First-principles data

crystal & space group & case & functional & remark & volume [Å³ per atom] & expt. \\
\hline
AlBiTe & Pnma & - & PBEsol & - & 30.4 & - \\
CaPb$_3$ & Pm-3m & (001)-plane biaxial strain: -1% & LDA & - & 27.3 & unstrained CaPb3 (Pm-3m): volume 29.25 Å³/atom (diffraction) \\
ScGe$_2$BiTe$_5$ & P3m1 & - & optPBE-vdW & - & 31.0 & - \\
LaFeIrSn$_2$ & I-4m2 & - & MACE-MPA-0 (machine-learned potential) & not the ground state & 21.9 & - \\
Cs$_2$MnF$_6$ & P-3m1 & (0001)-plane biaxial strain: -1% & PBEsol & - & 17.5 & - \\
LaPtSi$_2$ & Cmcm & - & HSE06 & - & 19.5 & - \\
TiSHI & R3m & - & HSE06+D3 & - & 17.1 & - \\
Sn3Si & Imm2 & - & GFN1-xTB (tight binding) & doubtful: this method may have relaxed the cell to another structure than the given one & 29.2 & - \\